1. gallium antimonide (GaSb) (No. 119), (100) surface plane, 8.2-Å-thick slab: DFT-LDA density of states within about 0.2 eV of the Fermi energy 0.396 states/eV per atom
2. α-cristobalite silica, (100) surface plane, 10.2-Å-thick slab: DFT-LDA electron affinity 5.1 eV [expt.: SiO2 (amorphous): electron affinity = 0.9 eV (300 K, approximate)]
3. Ta2NbC3 (P-3m1), neutral Nb vacancy, 24-atom cell: GGA-PBE density of states within about 0.4 eV of the Fermi energy 0.284 states/eV per atom
4. MgInAlO4 (No. 160), (11-20) surface plane, 8.3-Å-thick slab: PBE+D3(BJ) electron affinity 3.8 eV
5. Hg2SSe (No. 156): Stillinger-Weber (force field) (remark: without LO-TO splitting) highest optical phonon frequency at Γ 339 cm^-1
6. MgZnO2 (No. 26), Ag-on-Mg substitution, 1/8 substitution: HSEsol calculated widest DOS gap near the Fermi level EF 1.801 eV, calculated occupied-unoccupied gap 1.214 eV, net spin magnetization integrated over the cell 1 Bohr magnetons, largest on-site spin moment 0.385 Bohr magnetons [expt.: MgZnO2 (alloy, P63mc): band gap = 4.5 eV (film)]
7. W3MoTe8 (No. 6): PBE+D3(BJ) a-axis lattice constant 6.274 angstrom, lattice parameter b 3.483 angstrom, c-axis length 13.55 angstrom
8. FePtNi2 (No. 47), (110) surface plane, 8.4-Å-thick slab: DFT-LDA calculated energy band gap 0.0 eV
9. MgZn2S3 (No. 8), neutral Zn monovacancy (site 1 of 4), 36 atoms per supercell: GGA-PBE calculated widest DOS gap near the Fermi level EF 1.957 eV, calculated occupied-unoccupied gap 0.000 eV
10. VW2NbO8 (No. 47): MS2 (remark: doubtful) density of states within about 0.4 eV of the Fermi energy 0.508 states/eV per atom
11. Nb4C2PS (No. 187): GGA-PBE (remark: without LO-TO splitting) highest optical phonon frequency at Γ 615 cm^-1
12. Co3Ni3Sb2 (No. 99), Cu-on-Ni substitution (next to 4 Co, 4 Ni and 4 Sb), 16.7% Cu-doped: GGA-PBEsol a-axis lattice constant 3.691 angstrom, c-axis length 7.263 angstrom, average distance from the dopant site to its 12 nearest neighbors 2.601 angstrom, relative change in volume per atom 0.787 %